DFT results

Formula & Space group & Case & Method & Remark & Result & measured \\
\hline
Ba$_4$SrTe$_5$ & No. 166 & - & N12-SX & - & theoretical widest gap near the Fermi level 2.369 eV; theoretical gap between filled and empty levels 2.369 eV & - \\
SrTa$_4$O$_{11}$ & No. 182 & Cr substitutional on Ta (Cr$_{Ta}$) (site 1 of 2), substituted fraction x = 1/8 & PBEsol & doubtful & theoretical widest gap near the Fermi level 1.046 eV & - \\
YSeO$_3$F & No. 14 & - & GW (G0W0@r2SCAN) & - & theoretical widest gap near the Fermi level 6.818 eV; theoretical gap between filled and empty levels 6.818 eV & - \\
CaOCl & - & neutral Cl vacancy in a sheet, 24-atom cell & HSE06 & - & theoretical widest gap near the Fermi level 3.191 eV; theoretical gap between filled and empty levels 3.191 eV; net spin moment of the cell 1 μB; largest spin moment on one atom 0.505 μB & - \\
Ba$_3$In$_2$P$_4$ & No. 15 & Ga substitutional on In (Ga$_{In}$), substituted fraction x = 1/8 & r²SCAN & - & theoretical widest gap near the Fermi level 1.505 eV; theoretical gap between filled and empty levels 1.505 eV & - \\
Li4MoO5 & P-1 & - & HISS & - & theoretical widest gap near the Fermi level 5.018 eV; theoretical gap between filled and empty levels 5.018 eV & - \\
MgZn6S7 & R3m & N substituting for S (site 7 of 7), 1 in 21 & HSE06 & - & theoretical widest gap near the Fermi level 3.272 eV; theoretical gap between filled and empty levels 0.000 eV & - \\
rhombohedral Ba$_2$BiTaO$_6$ & - & Cl substitutional on O (Cl$_{O}$), substituted fraction x = 1/24 & rev-vdW-DF2 & - & theoretical widest gap near the Fermi level 2.214 eV; theoretical gap between filled and empty levels 0.000 eV & Ba2BiTaO6 (R-3): band gap = 3.2 eV (film, 40 nm, optical absorption) \\
MgCd4S3Se2 & P1 & neutral Mg-on-Cd antisite (next to 3 S and 1 Se), 30-atom cell & HISS & - & theoretical widest gap near the Fermi level 2.249 eV; theoretical gap between filled and empty levels 2.249 eV & - \\
bismuth orthoborate & No. 14 & As substitutional on Bi (As$_{Bi}$), substituted fraction x = 1/8 & r²SCAN & doubtful: the cell isn't fully relaxed & theoretical widest gap near the Fermi level 3.772 eV; theoretical gap between filled and empty levels 3.772 eV & - \\
X1-lutetium orthosilicate & - & Hf substitutional on Lu (Hf$_{Lu}$) (site 2 of 2), substituted fraction x = 1/8 & HSE06 & - & theoretical widest gap near the Fermi level 4.750 eV; theoretical gap between filled and empty levels 1.426 eV; net spin moment of the cell 1 μB & undoped Lu2SiO5 (C2/c): optical gap = 6.6 eV (8 K) \\
CaAlB$_3$O$_7$ & No. 67 & Ge substitutional on Al (Ge$_{Al}$), substituted fraction x = 1/4 & DD-r2SCANH & - & theoretical widest gap near the Fermi level 4.400 eV; theoretical gap between filled and empty levels 3.229 eV; net spin moment of the cell 1 μB; largest spin moment on one atom 0.293 μB & - \\